Simulation summary

| Compound | Space group | Functional | Result | experimental value |
|---|---|---|---|---|
| tetragonal I6 Pb1 Pt2 | No. 140 | r2SCAN+rVV10 | atomic volume 36.8 Å³/atom | - |
| Tl2BiF5 | Cmcm | DFT-r2SCAN | ρ 7.87 g/cc; ΔE vs. competing phases 32 meV per atom; atomisation energy per atom 3.59 eV/atom | - |
| orthorhombic Al1 Zr2 | No. 65 | DFT-r2SCAN | E_f -0.36 eV/atom | - |
| C11b Cr2Al | I4/mmm | DFT-PBE | maximum local magnetic moment 1.19 μ_B; magnetic polarization J 0.00 T; spin polarization ratio at the Fermi energy (absolute value) 0.0 %; FM stabilisation energy against the most favourable competing order -29 meV per magnetic atom | ordered moment 0.9 μB (for Cr, neutron diffraction) |
| monoclinic F5 Li2 Pd1 | No. 9 | DFT-r2SCAN | calculated electronic band gap 1.24 eV | - |
| orthorhombic Bi1 I1 Se1 | No. 62 | HSE06+D3 | calculated minimum direct band gap 2.17 eV; calculated band gap in the presence of spin-orbit coupling 1.39 eV; ρ 7.53 g/cc; ΔE vs. competing phases -32 meV per atom | optical gap 1.28 eV (optical absorption), density 7.16 g/cm³ (298 K, X-ray); Bi1 I1 Se1 (Pnma): smallest direct gap 1.39 eV (film, room-temperature photoluminescence peak) |
| cubic perovskite BaMoO3 | - | PBEsol+DMFT at 600 K | magnetic-ion contribution to the states at the poorer edge of the DMFT gap (0 if there is no gap or a wide band sets it) 0.0 % | - |
| tetragonal As2 Be1 K1 Pt4 | No. 123 | DFT-r2SCAN | E_f -0.55 eV/atom | - |
| monoclinic Al4 Te9 Tl2 | No. 12 | r2SCAN+rVV10 | net magnetic moment μ 0.00 μB per atom | - |
| CsSrCrUO6 | F-43m | DFT-r2SCAN | atomic volume 14.1 Å³/atom | - |
| MgMn3Rh4Te4 | P-4m2 | DFT-r2SCAN | E_f -0.49 eV/atom | - |
| rhombohedral Al1 N9 | No. 155 | DD-RSH-CAM | calculated electronic band gap 5.37 eV | - |